First-principles data

Formula	Space group	Case	Method	Remark	Result	measured
Co₂Ni₄PdPt	Pmmm, No. 47	-	MACE-MPA-0 (machine-learned potential)	-	min. optical phonon freq. at Γ (imag. as negative) 103.0 cm^-1	-
S₂SeSn₄Te	-	sheet	SCAN	doubtful: it relaxed to a cell whose proportions differ from the given one's by over 8%	ionization potential 4.5 eV	-
millerite (NiS)	R3m	-	RPBE	-	near-Fermi-level density of states (DOS, window half-width ≈ 0.2 eV) 0.466 states/eV per atom	-
chalcopyrite-type zinc tin diphosphide	-	-	DFT (r2SCAN)	-	average electron effective mass 0.10 m0	-
Bi₂Se₂Te	-	sheet	hybrid DFT (HSE06)	-	ionization potential 6.3 eV	-
Zr6Ni16SiAs6	Fm-3m	-	DFT (PBE)	-	mean atomic volume 13 Å³ per atom	-
wurtzite cadmium(II) selenide	-	+1% uniaxial strain along [0001]	DFT (PBE)	-	mean atomic volume 30 Å³ per atom	unstrained CdSe (P63mc): volume 28.05 Å³/atom (diffraction)
low cristobalite (silicon(IV) oxide)	-	-	PBE+D3(BJ)	-	calculated lowest direct bandgap 6.379 eV	SiO2 (P42/mnm): optical gap 8.75 eV (single crystal, 290 K, optical absorption threshold)
AlGa₂InO₆	Cm, No. 8	-	PBEsol+D3	-	calculated VBM–CBM gap 2.0 eV	-
FeNi₂O₃	P3̄m1, No. 164	+0.8% biaxial strain in the (10-10) plane	DFT (PBE)	not the ground state	magnetization M 1.3 μ_B/atom	-
AlCoMnNb	F4̄3m, No. 216	-1% biaxial strain in the (001) plane	MACE-MPA-0 (machine-learned potential)	without LO-TO splitting	ω_max(Γ) 333 cm^-1	-
Sn2PtS5Se	Cm	-	r2SCAN+rVV10	doubtful: the k-points may have missed a band edge, or a crossing of bands	average electron effective mass 0.72 m0	-